{"formula": "GdRu2", "sg": "No. 194", "measured": "a = 5.276, c = 8.904 Å (MgZn2 type (C14))", "xc": "revPBE", "unit-cell parameter a [angstrom]": 5.306, "lattice parameter c [angstrom]": 9.034}
{"formula": "BiCdO2Cl", "sg": "P21/m", "measured": "volume = 18.65 Å³/atom (293 K, diffraction)", "xc": "HSE06", "mean atomic volume [A^3/atom]": 19.6}
{"formula": "indium(II) telluride", "sg": "No. 225", "measured": "a = 6.177 Å (298 K)", "xc": "optB86b-vdW", "unit-cell parameter a [angstrom]": 6.229}
{"formula": "Ba(N3)2", "sg": "P21/m", "measured": "formation enthalpy = -22.3 kJ/mol (monoclinic, 298 K)", "xc": "PBE0", "heat of formation [eV atom⁻¹]": -0.11}